DFT results

[BLYP] D022 VAl₃: density of states within about 0.4 eV of the Fermi level = 0.281 states/eV per atom
[DFT-LDA] W₂Se₃Te, 2D sheet (remark: doubtful): ionization potential = 5.25 eV
[r2SCAN+D3(BJ)] Hf₂TaSe₆ in No. 12: lattice constant a = 16.50 Å, lattice constant b = 3.651 Å, lattice constant c = 7.645 Å, density = 7.615 g/cm³, mean distance to the nearest neighbour = 2.624 Å, β of the conventional cell = 106.6 °
[HSE] V₆GeSb in No. 200, Sb-site Si, 1 in 4: substitution energy = -0.93 eV
[optB86b-vdW+SOC] CmAs in Fm-3m, (001) surface, 5.8 Å film (remark: doubtful): work function = 3.62 eV
[vdW-DF3-opt1] Hf₅ZrTi₂N₄ in No. 1, neutral Hf vacancy (site 4 of 4), 36-atom cell: density of states within about 0.4 eV of the Fermi level = 0.555 states/eV per atom
[SG4] ScAg₂Zn in No. 63, (1 1 0) surface, 10.2 Å film (remark: doubtful: it includes the strain energy of another functional's geometry): surface energy = 1.17 J/m2
[r²SCAN] PdNi2Se2 in C2/m, Al substituting for Ni, 1 in 16: lattice constant a = 11.98 Å, lattice constant b = 10.52 Å, lattice constant c = 5.690 Å, mean distance from the doped site to its 9 nearest neighbours = 2.645 Å, change in volume per atom = 0.992 %
[HSE06+D3(BJ)] TiS3 in P21/m, Rh substituting for S (site 2 of 3), 1 in 24: calculated widest gap near the Fermi level = 0.379 eV, calculated gap between filled and empty levels = 0.379 eV, net spin moment of the cell = 1 μB, largest spin moment on one atom = 0.772 μB [measured: undoped TiS3 (P21/m): band gap 0.9 eV (77 K, photocurrent spectroscopy)]
[mBEEF] Sc10In3Te3 in P-62m, neutral Sc-on-In antisite, 32-atom cell, from the pure elements (remark: doubtful: it includes the strain energy of another functional's geometry): formation energy = 2.40 eV
[GGA-PBEsol] HfZr₄NbN₆ in No. 156, neutral Zr vacancy (site 2 of 4), 36-atom cell: density of states within about 0.4 eV of the Fermi level = 0.303 states/eV per atom
[r2SCAN+D3(BJ)] SbVS₄ in No. 12: lattice constant a = 13.06 Å, lattice constant b = 3.494 Å, lattice constant c = 6.240 Å, density = 3.978 g/cm³, mean distance to the nearest neighbour = 2.447 Å, β of the conventional cell = 118.0 °